Simulation summary

Calculations on ScPb2NbO6 [Amm2, #38] with GGA-PBEsol yield an ε(0) of 48.3. Calculations on cubic perovskite KNbO3 ((001) in-plane biaxial strain of +2%) with PET-MAD-S 1.6+D3(BJ) (machine-learned potential) yield a volume per atom of 13.1 Å³ per atom. In the lab, unstrained KNbO3 (P4mm) shows a volume of 12.98 Å³/atom (diffraction). Calculations on PdTiGe [P4/nmm, #129] with GGA-PBE (remark: without LO-TO splitting) yield a highest optical phonon frequency at Γ of 317 cm⁻¹. With LDA, we obtain for In2GaP3 [Imm2, #44] a volume per atom of 23.1 Å³ per atom. Calculations on Ti2PtNiSi4 [Pm] (+1.6% biaxial strain in the (001) plane, other dimensions held) with GGA-PBE yield an average nearest-neighbor distance of 2.433 Å, a minimum distance from Si to its nearest neighbors of 2.318 Å and a maximum first-shell Si–neighbour separation r_max of 2.935 Å. Calculations on Y2Ga2AlN5 [R-3m, #166] (in the unit cell of Sc2Ga2AlN5) with GGA-PBE yield a calculated band gap Eg of 0.71 eV. With GGA-PBE, we obtain for NiRu [R-3m, #166] a DOS within ~0.2 eV of EF of 1.526 states/eV per atom and a Fermi velocity averaged over the Fermi surface of 3.061 10⁵ m/s. Calculations on InGaSbAs [R3m, #160] with WC yield a ΔEf of -0.10 eV/atom. Calculations on Cd3TeS2 [Cmc21, #36] with r²SCAN yield a volume per atom of 28.4 Å³ per atom. With PBEsol+D3, we obtain for MgSnAs2 [P3m1, #156] a DOS within ~0.2 eV of EF of 0.091 states/eV per atom. Calculations on HfZrN2 [P4/mmm, #123] with PET-OMat-S (machine-learned potential) yield a volume per atom of 11.9 Å³ per atom. With GFN1-xTB (tight binding), we obtain for BAs [P63/mmc, #194] a volume per atom of 17.2 Å³ per atom. When BAs (F-43m) is measured, the volume is 13.63 Å³/atom (diffraction). With PBE+D3(BJ), we obtain for LiSnTeSe [R3m] a DOS within ~0.2 eV of EF of 0.330 states/eV per atom and a Fermi velocity averaged over the Fermi surface of 6.068 10⁵ m/s. Calculations on Ga4Sb3P [P-43m, #215] with r²SCAN yield a bulk modulus of 60 GPa. Calculations on orthorhombic BaTiO3 ((001) in-plane biaxial strain of -3%) with GGA-PBE yield a calculated direct gap Eg,dir of 2.758 eV. In the lab, unstrained BaTiO3 (tetragonal, P4mm) shows a smallest direct gap of 3.13 eV (single crystal, 298 K, from k^2 extrapolation, optical absorption edge). Calculations on Ti3SnO8 [C2/m, #12] ((001) in-plane biaxial strain of +2.4%) with PET-OMat-S (machine-learned potential) yield an energy relative to the unstrained structure of 11.24 meV/atom and an average in-plane normal stress (+ tensile, − compressive) of 6.779 GPa. With BLYP, we obtain for BaCaHfZrO6 [Pmmm, #47] a calculated direct gap Eg,dir of 3.484 eV. With GGA-PBE, we obtain for tetragonal AgInS2 a bulk modulus of 52 GPa. When it is measured, the bulk modulus is 54.1 GPa (chalcopyrite). Calculations on infinite-layer CaFeO2 [P4/mmm, #123] with GGA-PBEsol yield a ΔEf of -2.10 eV/atom. With GGA-PBEsol, we obtain for HfTi2VO8 [Cm, #8] ((001) in-plane biaxial strain of +3%) a maximum spin magnetic moment on a single atom of 0.699 μB. With r²SCAN, we obtain for MgSnGe2Sb4 [Cm] (+3% uniaxial strain along [010], other dimensions held) an average nearest-neighbor distance of 2.855 Å, a minimum distance from Mg to its nearest neighbors of 2.930 Å and a maximum first-shell Mg–neighbour separation r_max of 3.537 Å. With PET-OMat-S+D3(BJ) (machine-learned potential), we obtain for CaCdBr4 [P2/m, #10] a volume per atom of 30.5 Å³ per atom. With GGA-PBEsol, we obtain for Mg4SSeTe2 [P-42m, #111] a mass density of 3.376 g/cm^3, an average nearest-neighbor distance of 2.573 Å, a unit cell dimension a of 6.130 Å, a cell parameter along the c axis of 6.066 Å and a Mg-site bond length averaged over the 4 nearest neighbours of 2.650 Å. Calculations on Sc3YAl2N6 [C2/m, #12] with GGA-PBE yield an electron effective mass of 0.24 m_e.